Calculated properties

Within DFT (LDA), Nb3WMo4 in P4/mmm is found to have a density of states within about 0.2 eV of the Fermi energy of 0.525 states/eV per atom.
Within HSE06+D3(BJ), TiCu$_{2}$Cl$_{6}$ in R3, #146 is found to have a calculated bandgap of 1.99 eV.
WSn$_{2}$Se$_{4}$Te$_{2}$ in P3m1, #156 was studied in TM (remark: doubtful: it includes the strain energy of another functional's geometry), where its ΔE$_{f}$ equals -0.15 eV atom⁻¹.
CdI2-type SiS$_{2}$ was studied in r2SCAN+D3(BJ), where its direction-averaged hole mass m$_{h}$ (harmonic mean) equals 0.497 m₀.
Within PBEsol+D3, HgLi$_{2}$SiS$_{2}$Se$_{2}$ in Ama2, #40 is found to have a CBM effective mass of 0.17 m₀.
9R-RuBaO$_{3}$ in R$\bar{3}$m, #166 (+1.5% [1$\bar{1}$00] uniaxial strain) was studied in SevenNet-l3i5 (machine-learned potential), where its strain energy per atom equals 1.161 meV atom⁻¹ and its σ (uniaxial, tension positive) equals 1.724 GPa.
Within DFT (LDA), GaNa$_{4}$Br$_{5}$ in C2/m, #12 is found to have a cell volume per atom of 25.2 Å³ per atom.
Within DFT (LDA), TaW2S4Se2 in P3m1 is found to have a density of states within about 0.2 eV of the Fermi energy of 0.306 states/eV per atom.
Within DFT-HSE06, rock-salt SnAs in Fm-3m is found to have a density of states within about 0.2 eV of the Fermi energy of 0.296 states/eV per atom and a Fermi velocity averaged over the Fermi surface of 15.82 10⁵ m/s.
Within DFT-r2SCAN, NiTlTe in C2/m is found to have a Te-site bond length averaged over the 3 nearest neighbours of 2.514 Å.
C$_{7}$H$_{3}$ClN$_{2}$O$_{2}$ in P$\bar{1}$, #2 was studied in DD-RSH-CAM, where its calculated bandgap equals 5.79 eV.
NiInAg$_{2}$F$_{8}$ in P2/m, #10 was studied in DFT (LDA) (remark: doubtful: it includes the strain energy of another functional's geometry), where its ΔE$_{f}$ equals -1.85 eV atom⁻¹.
Within r2SCAN+D3(BJ), C$_{10}$H$_{8}$Cl$_{2}$CuI$_{2}$N$_{2}$ in P$\bar{1}$, #2 (+1% [100] uniaxial strain) (remark: doubtful: the result may have an error that comes from the set-up or the analysis) is found to have a CBM effective mass of 4.30 m₀.
Within DFT-r2SCAN, MnCsBr$_{3}$ in Pm$\bar{3}$m, #221 (fixed CsMnCl$_{3}$ cell) is found to have a direction-averaged hole mass m$_{h}$ (harmonic mean) of 0.749 m₀ and a maximum spin magnetic moment on a single atom of 4.342 μB. Measurements on unstrained MnCsBr3 (P63/mmc) find an ordered moment of 3.3 μB (for Mn, neutron diffraction).
Within DFT-PBEsol, Sn$_{6}$NiCo$_{5}$ in Cmmm, #65 is found to have a cell volume per atom of 15.0 Å³ per atom.
Within EV93, AlGa3S4Br4 in Cm is found to have an ε$_{∞}$ (isotropic average) of 3.962 and an isotropically averaged refractive index n(λ → ∞) of 1.990.
Within DFT-HSE06, Pt2RhCoAl4 in Cmmm (remark: doubtful: it includes the strain energy of another functional's geometry) is found to have a ΔE$_{f}$ of -1.00 eV atom⁻¹.
Ba2CaNb3O9 in P-3m1 was studied in DFT-r2SCAN, where its ΔE$_{f}$ equals -3.12 eV atom⁻¹.
Sc4InY2Sb7 in R-3m (at 4.5 GPa) was studied in DFT-r2SCAN, where its cell parameter a equals 4.162 Å, its c lattice constant equals 71.76 Å, its mass per unit volume equals 6.131 g/cc, its average nearest-neighbor distance equals 2.928 Å and its Sb-site bond length averaged over the 6 nearest neighbours equals 2.949 Å.
Within HSE06+BSE, ZrSrSbPO$_{8}$ in Cm, #8 is found to have a ground-state direct-exciton binding energy of 1.477 eV, a first bright exciton energy E$_{X}$ of 3.416 eV and a refractive index n at 589 nm with electron-hole interaction of 1.866.
Ag$_{2}$Pd$_{5}$Mg in I4/mmm, #139 was studied in DFT-PBEsol, where its elastic modulus C$_{33}$ equals 193.3 GPa, its elastic modulus C$_{44}$ equals 79.61 GPa, its Poisson's ratio (Hill) equals 0.350, its longitudinal sound velocity v$_{l}$ (polycrystalline) equals 4.605 km s⁻¹, its transverse wave speed c$_{T}$ in a polycrystalline solid equals 2.211 km s⁻¹ and its Θ$_{D}$ (elastic) equals 298.7 K.
Al$_{5}$Co$_{4}$Ir in P4/mmm, #123 was studied in DFT-PBEsol, where its cell volume per atom equals 11.7 Å³ per atom.
ZnCd$_{5}$S$_{3}$Se$_{3}$ in P3m1, #156 (biaxially strained by -2.25% in the (10$\bar{1}$0) plane, cell otherwise fixed) was studied in HSE06@PBE, where its calculated bandgap equals 1.61 eV.
Sn₄SSeTe₂ in No. 65 was studied in revTPSS, where its ΔE$_{f}$ equals -0.34 eV atom⁻¹.
RuAu2O5 in I4mm was studied in rev-vdW-DF2, where its density of states within about 0.2 eV of the Fermi energy equals 0.291 states/eV per atom.
Within DFT (LDA), AlHg$_{2}$CuTe$_{4}$ in Pmn2$_{1}$, #31 (-3% [100] uniaxial strain) is found to have a strain energy per atom of 4.737 meV atom⁻¹ and a σ (uniaxial, tension positive) of -1.671 GPa.
Zr2Rh2GaAl in P-6m2 was studied in WC, where its calculated bandgap equals 0.00 eV.
Within DFT-r2SCAN, Hf6PtAl2 in P-62m is found to have a ΔE$_{f}$ of -0.53 eV atom⁻¹.
Sn$_{2}$Ge$_{5}$Te$_{7}$ in R$\bar{3}$m, #166 was studied in DFT-r2SCAN, where its cell parameter a equals 4.297 Å, its c lattice constant equals 73.96 Å, its mass per unit volume equals 6.291 g/cc, its average nearest-neighbor distance equals 3.022 Å, its minimum first-shell coordination distance d$_{min}$ of Ge equals 2.997 Å and its distance from Ge to its farthest first-shell neighbor equals 3.006 Å.
SnNa$_{2}$MgSe$_{4}$ in I$\bar{4}$, #82 was studied in DFT-PBEsol, where its elastic modulus C$_{44}$ equals 11.12 GPa.
Within rVV10, C$_{8}$H$_{12}$P$_{4}$ in P$\bar{1}$, #2 is found to have a distance from C to its farthest first-shell neighbor of 1.563 Å.
MoP$_{2}$ in Cmc2$_{1}$, #36 (+0.75% [100] uniaxial strain) was studied in DFT-HSE06, where its density of states within about 0.2 eV of the Fermi energy equals 0.121 states/eV per atom, its strain energy per atom equals 0.846 meV atom⁻¹ and its σ (uniaxial, tension positive) equals 2.354 GPa.